Calculations on SnSi4C5 in P3m1 (+2% uniaxial strain along [1-100]) with DFT-PBEsol yield an average Poisson strain of -0.309 %.
With PET-OMat-S (machine-learned potential), we obtain for HfSiC2 in R3m, No. 160 a formation energy of -0.02 eV/atom.
Calculations on Cd2SSe in R-3m, No. 166 with DFT-PBE yield a VRH shear modulus G of 30.10 GPa, a Hill Young's modulus EH of 78.36 GPa, a single-crystal elastic constant C11 of 104.6 GPa, a single-crystal elastic constant C12 of 46.51 GPa, a single-crystal elastic constant C13 of 46.41 GPa and a single-crystal elastic constant C33 of 104.5 GPa.
With rSCAN, we obtain for Ba2Si in Fm-3m (+1.5% biaxial strain in the (001) plane) an energy difference ΔE with respect to the unstrained lattice of 3.289 meV per atom and a mean in-plane stress (negative in compression) of 0.805 GPa.
Calculations on Sn2Ge3Se5 in C2/m, No. 12 (under biaxial strain of -2% in the (001) plane) with PET-OMAD-S (machine-learned potential) yield a volume of 22.9 Å3/atom.
With DFT-PBEsol, we obtain for CoAgAl6 in P-6m2 an electronic DOS in a window of about ±0.2 eV centered on the Fermi energy of 0.498 states/eV per atom.
Calculations on SeO2 in Pmc21, No. 26 (under biaxial strain of +2% in the (001) plane) with PBEsol+D3(BJ) yield a theoretical bandgap energy of 3.26 eV.
Calculations on TiWO5 in Pmn21, No. 31 (+2% [010] uniaxial strain, lateral dimensions fixed) with DFT-PBE yield an energy difference ΔE with respect to the unstrained lattice of 2.159 meV per atom and a uniaxial normal stress (compression negative) of 2.336 GPa.
Calculations on SrPt2As2 in P4/nmm with DFT-PBEsol yield an electronic DOS in a window of about ±0.2 eV centered on the Fermi energy of 0.565 states/eV per atom.
Calculations on PbZrNAs in P3m1, No. 156 with PET-OMAD-S (machine-learned potential) yield a volume of 21.6 Å3/atom.
With DFT-r2SCAN, we obtain for MgZn3O4 in Pm, No. 6 a cell parameter a of 5.572 Å, a unit-cell parameter b of 3.229 Å, a c-axis lattice parameter of 10.70 Å, a crystallographic density Dx of 4.987 g/cm^3, an average nearest-neighbour interatomic distance of 1.968 Å and an angle β between the conventional lattice vectors a and c of 100.2 deg.
With rev-vdW-DF2, we obtain for MoWTe4 in P-3m1 a crystallographic density Dx of 8.603 g/cm^3, an average nearest-neighbour interatomic distance of 2.734 Å, a cell parameter a of 3.536 Å, a c-axis lattice parameter of 28.18 Å and a mean distance between the tungsten site and the 6 closest atoms of 2.737 Å.
When HfC (rocksalt, Fm-3m) is measured, the density is 12.3 g/cm³ (298 K). With DFT-PBEsol, we obtain for HfC in P63mc a crystallographic density Dx of 11.05 g/cm^3, an average nearest-neighbour interatomic distance of 2.182 Å, a cell parameter a of 3.781 Å, a c-axis lattice parameter of 9.249 Å and a mean distance between the hafnium site and the 4 closest atoms of 2.207 Å.
Measurements on In0.5Ga0.5N (alloy, wurtzite, P63mc) find a band gap of 1.75 eV (film, 295 K, optical absorption). With HSE06@PBE, we obtain for InGaN2 in R3m, No. 160 a theoretical bandgap energy of 1.17 eV.
With SevenNet-0 (machine-learned potential), we obtain for PtHgO2 in P21/c, No. 14 (ε_[010] = +2%, uniaxial) (remark: doubtful: it relaxed to a cell whose proportions differ from the given one's by over 8%) a volume of 15.6 Å3/atom.
With LDA (VWN), we obtain for MnBi2P2I2 in R-3m, No. 166 (under biaxial strain of -1.5% in the (0001) plane) a net magnetic moment μ of 0.69 Bohr magnetons per atom.
Calculations on Sn3STe2 in P-3m1, No. 164 with WC yield a volume of 29.0 Å3/atom.
With rev-vdW-DF2, we obtain for W3SnSe6Te2 in P-6m2 an electronic DOS in a window of about ±0.4 eV centered on the Fermi energy of 0.253 states/eV per atom.
With PET-MAD-S 1.6 (machine-learned potential), we obtain for PbGe5 in C2/m, No. 12 (ε_[100] = -1.5%, uniaxial) an energy difference ΔE with respect to the unstrained lattice of 1.343 meV per atom and a uniaxial normal stress (compression negative) of -1.103 GPa.
With PBE+U, we obtain for Eu2Rh3Ag7 in P2/m, No. 10 a theoretical band gap on the k-point mesh, which may exceed the true gap (0 if below 0.1 eV) of 0.00 eV.
With PW91, we obtain for B1 ZrC an electronic DOS in a window of about ±0.2 eV centered on the Fermi energy of 0.153 states/eV per atom and a mean Fermi speed of 5.603 10⁵ m/s.
With DFT-PBEsol, we obtain for wurtzite SnC (+1.5% biaxial strain in (0001), no Poisson relaxation) a direction-averaged hole mass mh (harmonic mean) of 0.198 m_e, an energy difference ΔE with respect to the unstrained lattice of 7.556 meV per atom and a mean in-plane stress (negative in compression) of 4.872 GPa.
Calculations on TaSbO5 in Cmcm, No. 63 with DFT-PBEsol yield a formation energy of -2.08 eV/atom.
Calculations on Re2SSe3 in P3m1, No. 156 with PBE+D3(BJ) yield a volume of 18.3 Å3/atom.
Experimentally, unstrained NaBr (Fm-3m) has a volume of 26.64 Å³/atom (diffraction). With DFT-PBEsol, we obtain for rock-salt NaBr in Fm-3m (+4.5% biaxial strain in the (001) plane) a volume of 28.0 Å3/atom.
Calculations on SrPbZrTiO6 in P4mm with DFT-r2SCAN (remark: doubtful) yield a direction-averaged hole mass mh (harmonic mean) of 1.624 m_e.
Calculations on CoAgCu3 in Imm2, No. 44 with EAM (force field) (remark: doubtful: it relaxed to a cell whose proportions differ from the given one's by over 8%) yield a volume of 13.1 Å3/atom.
Experimentally, unstrained LiZnP (F-43m) has a band gap of 2.04 eV (direct). With DFT (LDA), we obtain for LiZnP in F-43m (-0.5% uniaxial strain along [001]) a theoretical bandgap energy of 1.11 eV.
With PET-OMAD-S (machine-learned potential), we obtain for RuAs4 in P-1, No. 2 a volume of 18.8 Å3/atom.
With DFT-r2SCAN, we obtain for NbP in I41md, No. 109 (under biaxial strain of -0.5% in the (001) plane) a volume of 15.9 Å3/atom.
When AlAs (F-43m) is measured, the static permittivity is 10.1 (zincblende, 298 K). Calculations on zinc-blende AlAs in F-43m, No. 216 with DFT-PBEsol yield a static dielectric constant ε0 of 11.5.
Calculations on Hf2ZrSnS8 in P2/m, No. 10 with PBE+D3(BJ) yield a d_min(Hf–first shell) of 2.545 Å and a maximum first-shell Hf–neighbour separation r_max of 2.554 Å.